Calculated properties

LDA (VWN) gives monoclinic TiHfZnMgN₄ (P2/m) (remark: doubtful: it includes the strain energy of another functional's geometry) an energy of mixing ΔE_mix (reference states: Mg₂HfTiN₄ and Zn₂HfTiN₄, both in space group P2/m) of -9.102 meV/atom.
DFT (r2SCAN) predicts that antiperovskite Ca3SnO (Pm-3m) (+0.75% biaxial strain in the (111) plane) has a lowest optical-branch frequency at the BZ center (negative for an imaginary mode) of 98.90 cm^-1.
DFT (r2SCAN) gives MnP-type WP (Pnma) (+4.5% biaxial strain in the (001) plane) a calculated band-gap energy of 0.00 eV. Experiment gives unstrained WP (Pnma) a band gap of 0 eV (a metal, no gap).
DFT (PBEsol) gives Fe5Ni (P4/mmm) (+3% uniaxial strain along [001], other dimensions held) (remark: not the ground state) an electronic density of states near the Fermi level (within about 0.2 eV) of 0.873 states/eV per atom, a spin polarisation near the Fermi level of -4.31 %, a maximum spin magnetic moment on a single atom of 2.407 μB, an energy difference ΔE with respect to the unstrained lattice of 9.609 meV/atom and a σ (uniaxial, tension positive) of 9.276 GPa.
mBEEF predicts that monoclinic LiC₂O₂ (C2/m) (-1% equibiaxial strain in (010)) has an energy difference ΔE with respect to the unstrained lattice of 0.990 meV/atom and a mean in-plane normal stress in the tension-positive convention of -1.058 GPa.
hybrid DFT (HSE06) predicts that tetragonal AlZn₃Ni₄ (I4/mmm) has a lowest optical-branch frequency at the BZ center (negative for an imaginary mode) of 157.4 cm^-1.
evGW@r2SCAN gives Mg2V2I3Br5 (Cm) (remark: not the ground state) a calculated band-gap energy of 4.37 eV.
mBEEF predicts that orthorhombic Hg₄SSe₂Te (Pmm2) (remark: doubtful: it includes the strain energy of another functional's geometry) has an E_form of -0.19 eV per atom.
GW (G0W0@r2SCAN) predicts that tetragonal In₂CaSe₄ (I422) has a calculated lowest direct band-gap energy E_dir of 2.868 eV.
HSE12s+SOC gives trigonal GaGeSb (P3̄m1) a volume per atom of 27.1 A^3/atom.
hybrid DFT (HSE06) predicts that tetragonal Al₂PtFe (P4/mmm) has a calculated band-gap energy of 0.00 eV.
DFT (PBEsol) predicts that orthorhombic Au₄CaBaSi₄ (Cmmm) has a lowest optical-branch frequency at the BZ center (negative for an imaginary mode) of 37.75 cm^-1.